Computed values

HSE06 run on (100)-oriented ordered HgSe₀.₈Te₀.₂ surface [I-4m2], d_slab = 4.4 Å finished: calculated Eg^dir = 1.746 eV
r2SCAN run on B2 RuAl [Pm-3m], As substituting for Al, 1 in 16 finished: D(E) averaged from about 0.4 eV below to about 0.4 eV above EF = 0.640 states/eV per atom
vdW-DF-cx run on r-BN [R3m], sheet, 2 layers (remark: doubtful) finished: ionization energy = 5.9 eV
PBE+D3(BJ) run on antimony(III) sulfide [C2/m], freestanding sheet, 2 ML finished: electron affinity (EA) = 4.8 eV
r2SCAN+D3(BJ) run on (100)-oriented digallium pentatelluride surface [I4/m], d_slab = 11.8 Å (remark: doubtful: it includes the strain energy of another functional's geometry) finished: surface energy σ = 0.3 J m⁻²
GLLB-SC run on Zn₂PI [R3m] finished: average electron effective mass = 0.20 m0
PBE run on ordered Ba₀.₅Sr₁.₅InTaO₆ [I4mm] (remark: doubtful) finished: average electron effective mass = 0.46 m0
PBEsol run on ordered AlP₀.₅As₀.₅ [R3m], V_{Al}× center (next to 1 As and 3 P), 28 atoms per supercell (remark: doubtful: the moment doesn't fit the electron count, so bands are partly filled on this k-mesh) finished: net spin magnetization integrated over the cell = 1.665 μ_B, maximum site-projected spin moment = 0.144 μ_B
PBEsol run on ordered Ga₀.₈Al₀.₂As [Imm2] finished: calculated bandgap = 0.7 eV [experiment: Ga0.8Al0.2As (alloy, F-43m): band gap 1.7 eV (film, host layers of quantum well solar cell)]
PBE run on MgZn3O4 [R3m], (11-20) surface, 4.8 Å film finished: ionization energy = 5.6 eV
PBEsol run on (11-20)-oriented LiCuClBr surface [P3m1], d_slab = 5.8 Å finished: electron affinity (EA) = 2.8 eV
r2SCAN+rVV10 run on Hf₄Ti₃IrSi₈ [Pm], V_{Si}× center (site 6 of 8), 32 atoms per supercell finished: D(E) averaged from about 0.4 eV below to about 0.4 eV above EF = 0.412 states/eV per atom
r2SCAN run on BaAl₂B₂O₇ [R32], V_{O}× center (2-fold site), 48 atoms per supercell finished: calculated largest Eg near the Fermi energy = 3.847 eV, calculated energy of the lowest unoccupied state relative to the highest occupied state = 3.847 eV [experiment: undoped BaAl2B2O7 (R32): optical gap 6.19 eV]
PET-OMat-S (machine-learned potential) run on ScBC [P6₃/mmc] finished: heat of formation = -0.6 eV atom⁻¹
LDA run on (110)-oriented molybdenum surface, d_slab = 15.5 Å finished: D(E) averaged from about 0.2 eV below to about 0.2 eV above EF = 0.760 states/eV per atom
HSE03 run on rutile VO2 [P42/mnm] finished: net spin moment = 0.3 Bohr magnetons per atom
LDA run on Zn3S2Se [Cm], neutral Zn vacancy (site 1 of 6), 36-atom cell (remark: doubtful) finished: net spin magnetization integrated over the cell = 0.069 μ_B
vdW-DF2 run on (0001)-oriented rhombohedral cadmium metastannate surface, d_slab = 20.0 Å (remark: doubtful: it includes the strain energy of another functional's geometry) finished: surface energy σ = 0.8 J m⁻²
PBEsol run on TiAu₂ [I4/mmm], Ta_{Ti} center, with 11.1% tantalum finished: length of lattice vector a = 3.417 angstrom, lattice parameter c = 8.474 angstrom, doped-site bond distance d_avg, averaged over the 10 nearest neighbours = 2.813 angstrom, ΔV/V (per-atom volumes) = 0.431 %
PBEsol run on (0001)-oriented Fe₂Mn surface [P-3m1], d_slab = 17.9 Å (remark: not the ground state; doubtful) finished: net spin moment = 0.4 Bohr magnetons per atom
PBE run on ordered Hf₂ZrAl₀.₅Ga₀.₅ [Pmm2] (remark: doubtful: it includes the strain energy of another functional's geometry) finished: ΔE_mix vs. Pmm2 Hf₂ZrAl and Pmm2 Hf₂ZrGa = 1.596 meV/atom
r2SCAN run on ordered Sn₀.₃₇₅Si₀.₆₂₅ [Amm2] finished: calculated density = 4.104 g/cm3, ⟨dNN⟩ = 2.474 angstrom, length of lattice vector a = 4.100 angstrom, cell parameter along the b axis = 8.305 angstrom, lattice parameter c = 11.80 angstrom, average distance between Sn and its 4 nearest neighbours = 2.633 angstrom
r2SCAN run on CsMn₂P₂ [I4/mmm], V_{P}× center, 25-site supercell, all Δμ = 0 relative to the elemental phases (remark: doubtful: it includes the strain energy of another functional's geometry) finished: formation energy = 2.9 eV
PBE0 run on InGaAlAs₃ [P3m1], V_{As}× center (next to 3 Al and 1 In), 24 atoms per supercell (remark: doubtful) finished: net spin magnetization integrated over the cell = 0.500 μ_B, maximum site-projected spin moment = 0.063 μ_B